Al5Ni6Ge [Cmmm] by PET-OMat-S (machine-learned potential) (remark: without LO-TO splitting) -> highest optical phonon frequency at Γ 348 cm⁻¹
Ga8IrCu3 [Pm-3m] by PET-OMat-S (machine-learned potential) (remark: without LO-TO splitting) -> highest optical phonon frequency at Γ 205 cm⁻¹
Ge8SiC7 [P3m1] by GFN1-xTB (tight binding) (remark: doubtful: it relaxed to a cell whose proportions differ from the given one's by over 8%; without LO-TO splitting) -> highest optical phonon frequency at Γ 1130 cm⁻¹
wurtzite InP [P63mc] by DFT (LDA) (remark: without LO-TO splitting) -> highest optical phonon frequency at Γ 335 cm⁻¹; vs expt.: InP (F-43m): highest zone-centre phonon 304 cm⁻¹ (at room temperature, by Raman scattering, on a single crystal)
nickeline (NiAs), under biaxial strain of +2.25% in the (0001) plane, other dimensions fixed by DFT (r2SCAN) (remark: without LO-TO splitting) -> highest optical phonon frequency at Γ 278 cm⁻¹
CaSr2O2I2 [C2/m] by MACE-MPA-0 (machine-learned potential) (remark: without LO-TO splitting) -> highest optical phonon frequency at Γ 439 cm⁻¹
VNi3Si2 [P-6m2] by PET-OMat-S (machine-learned potential) (remark: without LO-TO splitting) -> highest optical phonon frequency at Γ 415 cm⁻¹
Mg2HgSeTe2 [C222] by MACE-MPA-0 (machine-learned potential) (remark: without LO-TO splitting) -> highest optical phonon frequency at Γ 283 cm⁻¹
Cs2TaI6 [P-3m1] by MACE-MPA-0 (machine-learned potential) (remark: without LO-TO splitting) -> highest optical phonon frequency at Γ 140 cm⁻¹
BiBaPO6 [P312] by DFT (PBEsol) (remark: without LO-TO splitting) -> highest optical phonon frequency at Γ 694 cm⁻¹
AgNbWO6 [P-421m] by PET-OMAD-S (machine-learned potential) (remark: without LO-TO splitting) -> highest optical phonon frequency at Γ 930 cm⁻¹
Nb2BiScBa2O9 [Cmmm] by MACE-MPA-0 (machine-learned potential) (remark: without LO-TO splitting) -> highest optical phonon frequency at Γ 605 cm⁻¹
C4H2N2O4 [P21/c], under 3 GPa by r²SCAN+D3(BJ) (remark: without LO-TO splitting) -> highest optical phonon frequency at Γ 3247 cm⁻¹
Cu2MgCaSb2 [P-3m1] by MACE-MPA-0 (machine-learned potential) (remark: without LO-TO splitting) -> highest optical phonon frequency at Γ 207 cm⁻¹
Sn2MgP2 [R-3m] by hybrid DFT (HSE06) (remark: without LO-TO splitting) -> highest optical phonon frequency at Γ 286 cm⁻¹
ZnAuAgSiSe4 [I-4] by DFT (PBEsol) (remark: without LO-TO splitting) -> highest optical phonon frequency at Γ 390 cm⁻¹